compound  symmetry  system  method  remark  result  lab value
tetragonal ordered Hf₀.₅Ti₁.₅Cu  No. 99  -  PET-OMat-S (machine-learned potential)  -  formation enthalpy -0.12 eV/atom  -
rhombohedral CuHfAs₂  No. 166  -  SevenNet-l3i5 (machine-learned potential)  doubtful: it relaxed to a cell whose proportions differ from the given one's by over 8%  elastic constant C44 41.62 GPa; VRH Poisson's ratio 0.382; longitudinal wave speed cL in a polycrystal 3.948 km/s; aggregate shear-wave velocity VS 1.724 km/s; θD^el 220.1 K  -
orthorhombic Si₂CGe  No. 31  +1.2% uniaxial strain along [010]  GFN1-xTB (tight binding)  -  DOS near EF (about ±0.2 eV) 0.091 states/eV per atom; strain energy Es 1.509 meV atom⁻¹; stress along the uniaxial loading direction (positive for tension) 2.248 GPa  -
YZrPSe  R3m  -  GGA-PBEsol  -  θD^el 378.5 K  -
rhombohedral ordered Zn₀.₂Cd₀.₈S₀.₄Se₀.₆  No. 160  -2% biaxial strain in the (0001) plane  PET-OMAD-S (machine-learned potential)  -  strain energy Es 5.894 meV atom⁻¹; average in-plane normal stress (+ tensile, − compressive) -1.873 GPa  -
monoclinic ordered Sr₀.₅Ca₀.₅N₂  No. 5  +1% uniaxial strain along [010]  r²SCAN  -  longest Ca bond length in the first coordination shell 2.804 angstrom; mean ε_trans -0.356 %  -
tetragonal Ca₂PtIn  No. 123  -  PET-MAD-S 1.6 (machine-learned potential)  -  lowest optical-branch frequency at the BZ center (negative for an imaginary mode) 79.75 cm^-1  -
monoclinic NiWO₄  -  -  HSEsol  not the ground state  largest local spin magnetic moment μ_spin 1.736 Bohr magnetons  ordered moment = 2.25 μB (single crystal, for Ni, single-crystal neutron diffraction)
CsCl-type ScIr  -  -  GGA-PBEsol  -  longitudinal wave speed cL in a polycrystal 4.615 km/s; aggregate shear-wave velocity VS 2.142 km/s; θD^el 283.5 K  -
monoclinic Sr₂SnTe₃  No. 12  -  GGA-PBEsol  -  calculated energy gap 1.26 eV  -
Y2Se3  P21/m  on the lattice of Bi2Se3  DFT-LDA  -  calculated smallest valence-to-conduction band gap at the same k-point 1.327 eV  -
rhombohedral AuSnAs  No. 160  -  PET-MAD-S 1.6+D3(BJ) (machine-learned potential)  -  atomic volume 29.0 Å3/atom  -